At the r²SCAN+rVV10 level, MgHfI3Cl3 (space group R3) shows a shear modulus μ of 8 GPa and a modulus of elasticity of 21 GPa. At the r2SCAN level, a neutral N monovacancy (VN) in ThNH (space group R-3m) shows a change in total supercell magnetisation on introducing a vacancy of 1 μ_B. According to r2SCAN, AlNiEr (space group P-62m) has a density of 8.03 g/cm3, a ΔE vs. competing phases of 8 meV atom⁻¹ and a DOS at E_F of 0.73 per eV per atom. According to r2SCAN, Ca6Ga2O (space group P21/c) has a degree of elongation of the equilibrium particle shape of 1.01, a particle flatness (Wulff model) of 1.11, a percentage of total facet area from the dominant form in the equilibrium morphology of 30 %, a ⟨γ⟩_Wulff of 0.60 J/m^2, a formation energy at a particle size of 5 nm of -0.808 eV per atom and a sphericity (Wulff construction) of 0.92. At the r2SCAN level, InCoY2 (space group Cmcm) shows a maximum magnetic moment on an individual atom of 1.54 μ_B, a magnetisation μ_0M of 0.00 T, an absolute spin polarisation at the Fermi level of 0.00 % and a FM stabilisation energy against the most favourable competing order of -13 meV per magnetic atom. At the r2SCAN level, barium ruthenate (space group P6_3/mmc) shows a computed smallest direct gap of 0.25 eV. At the r2SCAN level, Ti2MgN (space group P-3m1) shows a magnetization M of 0.00 μB per atom. At the r2SCAN level, the (001) surface of V2W (space group Cmme) shows a surface energy γ of 2.69 J/m^2. According to r2SCAN, the (1 0 1) Zr8O3N2 surface (space group C2/m) has a surface energy γ of 1.68 J/m^2. According to PBEsol, ThPt3 (space group P63/mmc) has a density of 18.51 g/cm3 and a DOS at E_F of 0.31 per eV per atom. At the r2SCAN level, the (20-21) Al3La2SrO9 surface (space group P-3m1) shows a surface energy γ of 1.43 J/m^2. At the r2SCAN level, Cr2AlC MAX phase (space group P63/mmc) shows a ΔE_f of -0.13 eV per atom. At the r2SCAN level, the (0 0 1) Al18Zn2Hf3Mg surface (space group Pmm2) shows a r²SCAN ΔE_ads(H) of -0.21 eV, a r²SCAN ΔE_ads(N) of -1.55 eV and a hydrogen adsorption energy minus nitrogen adsorption energy with the r2SCAN meta-GGA functional of 1.34 eV. According to r²SCAN+D4, Hf3Lu8Se18 (space group C2/m) has a ΔE_f of -1.90 eV per atom. According to a fit to the RPA's screening (on r²SCAN's bands), La3Bi9O28N4 (space group Pmm2) has a range-separation parameter μ of 1.31 Å⁻¹. According to r²SCAN+rVV10, Bi2Na4S (space group I4/mmm) has a ΔE_f of -0.72 eV per atom. At the r2SCAN level, the (10-10) Zn7CuLi24P4 surface (space group P3m1) (remark: perhaps lowered by a distortion) shows a surface energy γ of 0.74 J/m^2. According to HSE06, Ti9Hf2SbO24 (space group P1) has a density of 5.59 g/cm3 and a ΔE vs. competing phases of 54 meV atom⁻¹. According to r2SCAN, Li8OS3 (space group I4/mmm) has a magnetization M of 0.00 μB per atom. At the r2SCAN level, KBF4 (space group P213) shows a volume per atom of 13.7 A^3/atom. As measured, KBF4 (Pnma) has a volume of 11.61 Å³/atom (diffraction). At the r2SCAN level, Mg2As2O7 (space group P21/c) shows a compression modulus of 106 GPa. According to r2SCAN, TaHf3N2 (space group Cmcm) has a volume per atom of 14.8 A^3/atom. According to HSE06, Na2LiSi2B6 (space group P-3m1) has a computed E_g of 1.89 eV. According to revTPSS, H at an interstitial site (H_i) in Ti6Sc2C7 (space group C2/m) has a ΔM_tot of the cell on adding one H atom of 0.00 μ_B.